Calculated properties

When Cd2Si2P3Sb (space group C2) is calculated with DFT-PBEsol (remark: without LO-TO splitting), the highest optical phonon frequency at Γ is 465 cm-1.
We ran DFT-HSE06 on CdZnZrLu (space group I4/mmm) (remark: without LO-TO splitting) and found that its highest optical phonon frequency at Γ is 192 cm-1.
When AuYOS (space group R-3m) is calculated with DFT-PBEsol (remark: without LO-TO splitting), the highest optical phonon frequency at Γ is 453 cm-1.
When NbWAl (space group I4mm) is calculated with DFT-PBEsol (remark: without LO-TO splitting), the highest optical phonon frequency at Γ is 341 cm-1.
We ran SevenNet-l3i5 (machine-learned potential) on Co2YP2 (space group I4/mmm) (-2.4% biaxial strain in the (100) plane, other dimensions held) (remark: without LO-TO splitting) and found that its highest optical phonon frequency at Γ is 409 cm-1.
When TaPt (space group P4/nmm) is calculated with DFT-HSE06 (remark: without LO-TO splitting), the highest optical phonon frequency at Γ is 191 cm-1.
We ran CHGNet 0.3.0 (machine-learned potential) on Ga4InMgS8 (space group F-43m) (-3% uniaxial strain along [111], other dimensions held) (remark: without LO-TO splitting) and found that its highest optical phonon frequency at Γ is 322 cm-1.
When unstrained ZnS (F-43m) is measured, the highest zone-centre phonon is 277 cm⁻¹ (Raman scattering at room temperature). When ZnS (space group P3m1) (+2% biaxial strain in the (10-10) plane) is calculated with PET-MAD-S 1.6 (machine-learned potential) (remark: without LO-TO splitting), the highest optical phonon frequency at Γ is 332 cm-1.
When InAl3AsSb3 (space group P3m1) (on the lattice of InGa3AsSb3) is calculated with DFT-r2SCAN (remark: without LO-TO splitting), the highest optical phonon frequency at Γ is 352 cm-1.
When TiPb2SiO6 (space group P4/mmm) is calculated with MACE-MPA-0 (machine-learned potential) (remark: without LO-TO splitting), the highest optical phonon frequency at Γ is 687 cm-1.
We ran DFT-PBEsol on NaSrTeI (space group R3m) (remark: without LO-TO splitting) and found that its highest optical phonon frequency at Γ is 155 cm-1.
We ran DFT-PBEsol on SnGeC6 (space group P3m1) (remark: without LO-TO splitting) and found that its highest optical phonon frequency at Γ is 1158 cm-1.
In the lab, Co2LaP2 (I4/mmm) at ambient pressure shows a highest zone-centre phonon of 347.6 cm⁻¹ (single crystal, Raman). When ThCr2Si2-type Co2LaP2 (at 6 GPa) is calculated with DFT-r2SCAN (remark: without LO-TO splitting), the highest optical phonon frequency at Γ is 395 cm-1.
We ran r2SCAN+D3(BJ) on Ge2S3Te (space group Pm) (on the lattice of Hf2S3Te) (remark: without LO-TO splitting) and found that its highest optical phonon frequency at Γ is 320 cm-1.
When In2Al5As6Bi (space group R3m) is calculated with PET-OMAD-S (machine-learned potential) (remark: without LO-TO splitting), the highest optical phonon frequency at Γ is 364 cm-1.
When Heusler AlPd2Zr is calculated with DFT-HSE06 (remark: without LO-TO splitting), the highest optical phonon frequency at Γ is 241 cm-1.
We ran HSE06+D3 on C2INO (space group P-1) (remark: without LO-TO splitting) and found that its highest optical phonon frequency at Γ is 2369 cm-1.
When BeKN (space group Cmce) is calculated with DFT-PBEsol (remark: without LO-TO splitting), the highest optical phonon frequency at Γ is 894 cm-1.
When SrSeO4 (space group I41/a) (-2.25% biaxial strain in the (001) plane) is calculated with r2SCAN+D4 (remark: without LO-TO splitting), the highest optical phonon frequency at Γ is 898 cm-1.
When ε-InAu3 (-1% uniaxial strain along [001]) is calculated with DFT-PBEsol (remark: without LO-TO splitting), the highest optical phonon frequency at Γ is 158 cm-1.
We ran PET-OMat-S (machine-learned potential) on HfSc2N (space group Immm) (remark: without LO-TO splitting) and found that its highest optical phonon frequency at Γ is 490 cm-1.
When Na2KPS4 (space group I-42m) is calculated with SG4 (remark: without LO-TO splitting), the highest optical phonon frequency at Γ is 534 cm-1.
We ran DFT-r2SCAN on Cd2MgS2Te (space group P3m1) (at 3 GPa) (remark: without LO-TO splitting) and found that its highest optical phonon frequency at Γ is 318 cm-1.
When wurtz-stannite ZnCu2SiS4 (+2.25% uniaxial strain along [001]) is calculated with DFT-PBEsol (remark: without LO-TO splitting), the highest optical phonon frequency at Γ is 507 cm-1.
We ran SevenNet-0 (machine-learned potential) on RuMoBaAs2 (space group I-4m2) (remark: without LO-TO splitting) and found that its highest optical phonon frequency at Γ is 190 cm-1.
We ran DFT-HSE06 on GaInHf4N2 (space group P-6m2) (remark: without LO-TO splitting) and found that its highest optical phonon frequency at Γ is 541 cm-1.
We ran DFT-PBEsol on CdZn2BeS4 (space group P-42m) (on the lattice of BeZn2CdSe4) (remark: without LO-TO splitting) and found that its highest optical phonon frequency at Γ is 372 cm-1.
We ran DFT-r2SCAN on Cu2As (space group Fm-3m) (remark: without LO-TO splitting) and found that its highest optical phonon frequency at Γ is 202 cm-1.
When RuNb2Ti2 (space group R-3m) is calculated with DFT-PBEsol (remark: without LO-TO splitting), the highest optical phonon frequency at Γ is 272 cm-1.
We ran MEAM (force field) on Co8Pd (space group I4/mmm) (+2% biaxial strain in the (001) plane) (remark: without LO-TO splitting) and found that its highest optical phonon frequency at Γ is 294 cm-1.
In the lab, Cu3N (cubic anti-ReO3, Pm-3m) shows a highest zone-centre phonon of 629.1 cm⁻¹ (film, FTIR reflectivity and transmissivity). We ran PBEsol+D3(BJ) on Cu3N (space group Pm-3m) (+0.75% biaxial strain in the (001) plane) (remark: without LO-TO splitting) and found that its highest optical phonon frequency at Γ is 744 cm-1.
When HgCd7Se8 (space group P3m1) is calculated with Stillinger-Weber (force field) (remark: without LO-TO splitting), the highest optical phonon frequency at Γ is 259 cm-1.